Simulation summary

## tetragonal GeMoO₅ (P4/n)
r2SCAN+U results
formation energy: -1.85 eV per atom

## monoclinic BaGeSi₅N₈ (Cc)
HSE results
volume: 12.2 Å³ per atom

## trigonal Zr₂Ta₃C₄Bi₂ (P3̄m1)
GGA-PBEsol results
calculated band gap: 0.00 eV

## rhombohedral Ba₂₃SrBi₁₅O₆₀(NO₄) (R3m)
r²SCAN results
volume: 18.1 Å³ per atom

## rhombohedral GdSi₆₂P(0001) surface (R3m)
r²SCAN results
surface energy: 1.41 J/m²

## orthorhombic KMgZrF₇ (Cmcm)
r²SCAN results
formation energy: -3.84 eV per atom

## triclinic Ag₄CuAl₂F₁₂ (P1̄)
r2SCAN+rVV10 results
shear modulus: 21 GPa
Young's modulus: 58 GPa

## Ti7Al13 (Pmmm)
r²SCAN results
largest atomic moment: 0.69 μB
magnetisation: 0.00 T
size of the spin polarisation at Fermi level: 0.00 %
lead of parallel spins over the best other order: -20 meV per magnetic atom

## Sr2GaTaO6 (I4/m), (110) surface
r²SCAN results
surface energy: 1.35 J/m²

## orthorhombic CoRuP₂(120) surface (Pmn2₁), non-spin-polarized
r²SCAN results
work function: 5.10 eV

## trigonal MnNi₂CdSn (P3m1)
r²SCAN results
formation energy: -0.11 eV per atom

## monoclinic SrHf₈C₂N₈ (P2/c), Heᵢ
r²SCAN results
change of the cell's net moment with one He atom added: 0.00 μB

## Zr2TaSi2 (P4/mbm)
GGA-PBEsol results
net magnetic moment: 0.00 μB per atom

## AgInS2 (Pna21), (011) surface
r2SCAN+rVV10 results
surface energy: 0.57 J/m²

## tetragonal Mo₂GaB₂ (I4̄m2)
r²SCAN results
formation energy: -0.39 eV per atom

## rhombohedral magnesium zirconate(112̄0) surface (R3c)
r²SCAN results
surface energy: 1.67 J/m²

## monoclinic InGeSiAs (Cc)
DD-r2SCANH with spin-orbit coupling results
calculated band gap: 1.01 eV

## MgHg2Se3 (Imm2)
r2SCAN+rVV10 results
volume: 27.9 Å³ per atom

## cubic Ge₂₀Si₃ (Pm3̄n)
HSE results
net magnetic moment: 0.00 μB per atom

## Ag3Sb (P63/mmc)
GGA-PBEsol results
volume: 18.6 Å³ per atom
experiment: Ag3Sb (Pmm2): volume 18.69 Å³/atom (diffraction)

## rhombohedral BaHfP₂(101̄4) surface (R3̄m)
r²SCAN results
work function: 3.39 eV

## Li3Ba3Lu2ScO9 (C2221), (110) surface
band alignment in G0W0 (on r2SCAN's bands) results
ionisation energy by G0W0 at the most stable face: 5.19 eV
electron affinity by G0W0: 0.09 eV

## CoSb2 (P21/c)
r²SCAN results
shear modulus: 57 GPa
Young's modulus: 145 GPa

## cubic La₃Bi₅O₁₂(110) surface (I4̄3m)
r²SCAN results
surface energy: 0.71 J/m²

## hexagonal scandium oxysulfide (P6₃/mmc), Cr_Sc
derived from HSE06, and from the study of a defect (r2SCAN, against HSE06's band edges) results
distance of Cr's acceptor level from the nearer band edge: 0.86 eV

## RbSn30MoSe32 (P1)
HSE results
calculated band gap: 1.12 eV

## Mg2PtCu3 (R-3m), neutral Mg vacancy, Mg-rich
r²SCAN results
formation energy: 1.91 eV

## orthorhombic Zn₃BeO₄ (Pmn2₁)
HSE results
calculated least direct gap: 3.49 eV

## tetragonal EuIr₄B₄ (P4₂/n)
r²SCAN results
density: 13.80 g/cm³
energy above competing phases: -24 meV/atom
cohesive energy: 6.74 eV/atom
states at Fermi level: 0.63 per eV per atom

## monoclinic RhIrSi₂ (P2₁/m)
r²SCAN results
largest atomic moment: 0.15 μB
magnetisation: 0.00 T
size of the spin polarisation at Fermi level: 0.00 %
lead of parallel spins over the best other order: -6 meV per magnetic atom

## Mg13Cu15Be5 (Cm)
r²SCAN results
density: 4.73 g/cm³
energy above competing phases: 19 meV/atom
cohesive energy: 3.12 eV/atom
states at Fermi level: 0.30 per eV per atom

## monoclinic NiPd₃Si₄(311̄) surface (C2/m), non-spin-polarized
r²SCAN results
surface energy: 1.19 J/m²